Calculated properties

With MACE-MPA-0 (machine-learned potential), we obtain for SrPbHf₂O₆ (Pmm2) (remark: without LO-TO splitting) a top zone-centre optical mode of 752 1/cm.
With PET-MAD-S 1.6 (machine-learned potential), we obtain for HfWSi₄ (C2/m) (remark: without LO-TO splitting) a top zone-centre optical mode of 361 1/cm.
With r2SCAN, we obtain for SrTiO3 (P4mm) (-0.8% biaxial strain in the (001) plane) (remark: without LO-TO splitting) a top zone-centre optical mode of 560 1/cm. In the lab, unstrained SrTiO3 (cubic perovskite, Pm-3m) shows a highest zone-centre phonon of 546 cm⁻¹ (earlier experimental reports).
With PBE, we obtain for t-hafnia (under uniaxial strain of +0.5% in the [001] direction) (remark: without LO-TO splitting) a top zone-centre optical mode of 659 1/cm. Experimentally, unstrained HfO2 (monoclinic, P21/c) has a highest zone-centre phonon of 774 cm⁻¹ (highest Raman-active mode, Raman spectroscopy).
Calculations on wurtzite indium arsenide (P6₃mc) (-1.5% (0001) biaxial strain) with PET-OMAD-S (machine-learned potential) (remark: without LO-TO splitting) yield a top zone-centre optical mode of 215 1/cm. As measured, InAs (P63mc) has a highest zone-centre phonon of 217.2 cm⁻¹ (nanostructure, 78 K, Raman scattering).
Calculations on GeSi₃ (Pmn2₁) (-1.5% (010) biaxial strain) with PBEsol (remark: without LO-TO splitting) yield a top zone-centre optical mode of 506 1/cm. In the lab, Si0.75Ge0.25 (diamond-type random alloy, Fd-3m) shows a highest zone-centre phonon of 502 cm⁻¹ (film, 300 K, Raman scattering).
Calculations on WMoSe₄ (P-6m2) (+4.5% (0001) biaxial strain) with PET-OMat-S+D3(BJ) (machine-learned potential) (remark: without LO-TO splitting) yield a top zone-centre optical mode of 330 1/cm.
Calculations on Cs₂O (caesium oxide) (R-3m) (-3% (0001) biaxial strain) with PBE (remark: without LO-TO splitting) yield a top zone-centre optical mode of 294 1/cm.
With SevenNet-l3i5 (machine-learned potential), we obtain for Zn6S5Te (P3m1) (remark: without LO-TO splitting) a top zone-centre optical mode of 319 1/cm.
Calculations on NiAgCu₂ (R3m) with EAM (force field) (remark: without LO-TO splitting) yield a top zone-centre optical mode of 255 1/cm.
With GFN1-xTB (tight binding), we obtain for GaB₅N₄P₂ (Amm2) (remark: without LO-TO splitting) a top zone-centre optical mode of 1353 1/cm.
Calculations on Co₂Ni₃Al₅ (Cmmm) with EAM (force field) (remark: without LO-TO splitting) yield a top zone-centre optical mode of 337 1/cm.
With r2SCAN, we obtain for tetragonal WO3 (P4/ncc) (remark: without LO-TO splitting) a top zone-centre optical mode of 1078 1/cm.
Calculations on β′-NbRu with PBE (remark: without LO-TO splitting) yield a top zone-centre optical mode of 145 1/cm.
With r2SCAN, we obtain for a nanosheet of Bi₂S₃ (bismuth(III) sulfide) (remark: without LO-TO splitting) a top zone-centre optical mode of 295 1/cm.
With CHGNet 0.3.0 (machine-learned potential), we obtain for BiMn₂AsO₆ (R3) (remark: without LO-TO splitting) a top zone-centre optical mode of 614 1/cm.
Calculations on SrCaCr₂O₄ (I4/mmm) with SevenNet-0 (machine-learned potential) (remark: not the ground state; without LO-TO splitting) yield a top zone-centre optical mode of 524 1/cm.
Calculations on MgZnO₂ (R-3m) (+1.5% (0001) biaxial strain) with PBE (remark: without LO-TO splitting) yield a top zone-centre optical mode of 507 1/cm.
Calculations on ThZr2O6 (C2/m) (on the lattice of ThTi2O6) with r2SCAN (remark: without LO-TO splitting) yield a top zone-centre optical mode of 807 1/cm.
With PET-OMat-S (machine-learned potential), we obtain for Mn₄P (Pm-3m) (remark: not the ground state; without LO-TO splitting) a top zone-centre optical mode of 533 1/cm.
With MACE-MPA-0 (machine-learned potential), we obtain for InB₅P₂Sb₄ (P3m1) (remark: without LO-TO splitting) a top zone-centre optical mode of 603 1/cm.
With GFN1-xTB (tight binding), we obtain for W₃HfS₄Se₄ (P-6m2) (remark: without LO-TO splitting) a top zone-centre optical mode of 414 1/cm.
With LDA, we obtain for BN (boron nitride) (P-6m2) (remark: without LO-TO splitting) a top zone-centre optical mode of 1395 1/cm. When BN (hexagonal, AA' stacking, P63/mmc) is measured, the highest zone-centre phonon is 1367 cm⁻¹ (infrared spectroscopy).
Calculations on Al₂NP (P-4m2) (+2.4% (110) biaxial strain) with r2SCAN (remark: without LO-TO splitting) yield a top zone-centre optical mode of 513 1/cm.